First-principles data

BN [Fmm2, No. 42] (biaxially strained by -0.5% in the (010) plane) was studied in LDA (VWN), where its calculated lowest direct bandgap equals 4.396 eV. In the lab, BN (hexagonal (h-BN), P63/mmc) shows a smallest direct gap of 6.4 eV (film, 300 K, photocurrent spectroscopy).

CaC2-I [I4/mmm] (+1.5% uniaxial strain along [110]) was studied in GLLB-SC, where its calculated lowest direct bandgap equals 4.133 eV.

antifluorite Mg2Si (uniaxial [111] strain of +1.6%) was studied in WC (remark: doubtful: the gap is so narrow that the bands may be crossed or inverted), where its calculated lowest direct bandgap equals 1.726 eV. As measured, unstrained Mg2Si (Fm-3m) has a smallest direct gap of 2.17 eV (roughly, at 77 K, by reflectivity).

yttrium silver oxide (YAgO2) [P63/mmc, No. 194] was studied in GW (G0W0 from PBE), where its calculated lowest direct bandgap equals 4.289 eV.